Calculated properties

Q: What does GGA-PBEsol give for B₂AsSb [R3m]?
A: The volume is 15.7 Å³/atom.

Task: estimate the MACE-MPA-0 (machine-learned potential) result for Rb₆O₂ClI [P4/mmm].
Answer: elastic constant C44 9.62 GPa

Q: What does PET-MAD-S 1.6 (machine-learned potential) give for Si2N2O [Cmc21] (at 5 GPa)?
A: The volume is 11.4 Å³/atom.
In the lab, Si2N2O (Cmc21) at ambient pressure shows a volume of 11.81 Å³/atom (diffraction).

Q: What does PBE+D3(BJ) give for CdCl2-type nickel dichloride (at 4.5 GPa)?
A: The lowest optical phonon at the zone centre (negative if imaginary) is 186.8 cm⁻¹.

Task: estimate the GGA-PBEsol result for FeCu [P4/mmm].
Answer: density of states within about 0.2 eV of the Fermi level 0.650 states/eV per atom, spin polarisation near the Fermi level -30.44 % and largest spin moment on one atom 2.396 μB
Experiment gives Fe0.5Cu0.5 (alloy, Fm-3m) an ordered moment of 2.35 μB (for Fe, low-temperature saturation magnetization).

Task: estimate the PET-OMat-S (machine-learned potential) result for Ti₄ZnGeC₂ [P6̄m2].
Answer: elastic constant C44 70.11 GPa

Q: What does r²SCAN give for In₂Au₂O₃S₃ [C2] (remark: doubtful: it includes the strain energy of another functional's geometry)?
A: The formation energy is -0.65 eV/atom.

Task: estimate the GGA-PBE result for ZnHfO3 [R3c] (+1% biaxial strain in the (11-20) plane).
Answer: energy relative to the unstrained cell 1.822 meV/atom and mean in-plane stress, positive in tension 2.660 GPa

Q: What does PBE+D3(BJ) give for TiBiO₃ [R3̄]?
A: The mean electron effective mass is 0.49 m_e.

Q: What does PBE+D3(BJ) give for TaGaF5 [Immm] (remark: doubtful)?
A: The lattice constant b is 7.967 Å and the lattice constant c is 9.507 Å.

Task: estimate the GGA-PBE result for a 2D sheet of InGaS₂.
Answer: lattice constant a 3.766 Å, mean distance to the nearest neighbour 2.460 Å and height between the outermost atoms 4.945 Å

Task: estimate the GGA-PBE result for a 2D sheet of BiSbSeTe₂ (remark: doubtful).
Answer: electron affinity 4.32 eV

Q: What does LDA give for Na₂AlBC₂ [P6̄m2] (at 6 GPa) (remark: doubtful; without LO-TO splitting)?
A: The highest zone-center phonon frequency is 1040 cm-1.

Task: estimate the SCAN result for W₂MoS₉ [P3̄m1] (remark: doubtful: it includes the strain energy of another functional's geometry).
Answer: formation energy 0.02 eV/atom

Task: estimate the LDA result for MnFe₂Co [C2/m] (-1.2% uniaxial strain along [100]).
Answer: net magnetic moment 2.15 μB/atom

Task: estimate the MACE-MPA-0 (machine-learned potential) result for SrAl₂TiO₆ [P3̄m1].
Answer: lowest optical phonon at the zone centre (negative if imaginary) 98.34 cm⁻¹